Within r2SCAN+rVV10, scheelite-type lanthanum orthoarsenate is found to have a net spin moment of 0.00 μ_B/atom.
Within r2SCAN+rVV10, a CaTi3N4(100) slab in Pm-3m is found to have a surface energy per unit area of 0.97 J m-2.
RbNbSBr4 in C2 was studied in r2SCAN, where its depth of the electron polaron state below the conduction band minimum equals 0.62 eV, its self-trapping energy EST for electrons equals 0.18 eV and its EST (electron localised on a metal or metalloid) equals 0.18 eV.
Within r2SCAN+rVV10, the (011) surface of Sb5Se in Imm2 is found to have a surface energy per unit area of 0.38 J m-2.
Within r2SCAN, CaAuGe in Pnma is found to have an average volume per atom of 21.0 Å3/atom. Measurements on it find a volume of 20.76 Å³/atom (diffraction).
Within r2SCAN+rVV10, Y5BS4 in I4/m is found to have a net spin moment of 0.00 μ_B/atom.
W3CoB3 in Cmcm was studied in r2SCAN, where its bulk modulus equals 361 GPa.
Within HSE06, CdZn2O3 in Cc is found to have a computed Eg^dir of 1.73 eV.